Experiment gives RbSb (P21/c) a volume of 41.24 Å³/atom (293 K, diffraction). r²SCAN+rVV10 predicts that the rubidium antimonide RbSb (P2<sub>1</sub>/c) has a mean atomic volume of 41.4 A^3/atom.
r²SCAN gives the Co-Zn-Ga compound Co<sub>2</sub>ZnGa<sub>2</sub> (C2/m) a crystal density of 7.77 g cm⁻³, a formation energy with respect to competing phases of 96 meV per atom, an atomisation energy per atom of 3.39 eV per atom and a density of states at the Fermi level of 0.54 per eV per atom.
r²SCAN gives the barium strontium palladium hydride BaSrPdH<sub>4</sub> (Pnma) a net spin moment of 0.00 μB per atom.
PBEsol predicts that LaH(CN<sub>2</sub>) (P2<sub>1</sub>/m) has a ΔE<sub>f</sub> of -0.79 eV per atom.
r²SCAN+rVV10 gives RaAl<sub>2</sub>Po<sub>4</sub> (Cccm) a net spin moment of 0.00 μB per atom.
r²SCAN gives YAcPtS3 (Cmcm) a crystal density of 7.64 g cm⁻³, a formation energy with respect to competing phases of 137 meV per atom and an atomisation energy per atom of 5.64 eV per atom.
rev-vdW-DF2 predicts that ordered ThSe<sub>0.5</sub>S<sub>1.5</sub> (Pmc2<sub>1</sub>) has a weight loss as sulfur in the first decomposition step of 1.5 %.
r²SCANh gives the lithium cadmium sulfide Li<sub>6</sub>CdS<sub>4</sub> (P-42m) a computed bandgap of 3.88 eV.
r²SCAN predicts that the radium bismuth oxide Ra<sub>4</sub>Bi<sub>3</sub>O<sub>10</sub> (I4/mmm) has a mean atomic volume of 18.0 A^3/atom.
PBE0 predicts that Rb2ZrF6 (I4/m) has a ΔE<sub>f</sub> of -3.54 eV per atom.
r²SCAN gives the barium tantalum molybdenum oxide Ba<sub>2</sub>TaMoO<sub>6</sub> (P6<sub>3</sub>/mmc) a ΔE<sub>f</sub> of -2.97 eV per atom.
r²SCAN gives the (210) surface plane of Rh-Zn compound RhZn (Pm-3m) a workfunction of 4.46 eV.
PBEsol gives the sodium zirconium sulfide Na<sub>4</sub>Zr<sub>5</sub>S<sub>11</sub> (P2/m) a mean atomic volume of 22.6 A^3/atom.
rev-vdW-DF2 predicts that the yttrium bismuth telluride YBiTe<sub>3</sub> (P3m1) has a net spin moment of 0.00 μB per atom.
PBE gives the cesium thallium iodide CsTl<sub>4</sub>I<sub>5</sub> (Cmcm) a net spin moment of 0.00 μB per atom.
r²SCAN+rVV10 predicts that HoOI (P4/nmm) has a mean atomic volume of 23.1 A^3/atom.
r²SCAN gives the lutetium scandium iron boride LuScFe<sub>6</sub>B<sub>4</sub> (P6/mmm) a mean atomic volume of 10.9 A^3/atom.
r²SCAN+U predicts that NaCrO<sub>2</sub>(SO<sub>4</sub>) (P2<sub>1</sub>/m) has a mean atomic volume of 11.5 A^3/atom.
r²SCAN fit to orders, Monte Carlo predicts that the lead manganese sulfide Pb<sub>3</sub>MnS<sub>4</sub> (P4/nmm) (transition: Néel) has a Néel point from a spin-model fit to magnetic orders of 384 K.
r²SCAN gives the Yb-Y-Mg-Al compound Yb<sub>3</sub>YMg<sub>3</sub>Al (R-3m) a net spin moment of 0.00 μB per atom.
PBEsol predicts that the calcium copper magnesium oxide CaCu<sub>4</sub>MgO<sub>8</sub> (I-4) has a mean atomic volume of 10.2 A^3/atom.
r²SCAN+U predicts that the silver mercury vanadium oxide AgHgVO<sub>4</sub> (Imma) (element: Ag) has an avg. E<sub>bind</sub> of Ag in the lattice of 1.40 eV per atom, a volume change upon silver uptake relative to the silver-free structure of 28.4 % and a ΔE vs. competing phases (all Ag extracted) of 189 meV per atom.
PBE predicts that the uranium ruthenium antimonide U<sub>4</sub>Ru<sub>7</sub>Sb<sub>6</sub> (Im-3m) has a mean atomic volume of 19.6 A^3/atom.
r²SCAN predicts that pentamagnesium digallide (Ibam) has a crystal density of 3.07 g cm⁻³, a formation energy with respect to competing phases of -10 meV per atom, an atomisation energy per atom of 2.18 eV per atom and a density of states at the Fermi level of 0.346 per eV per atom.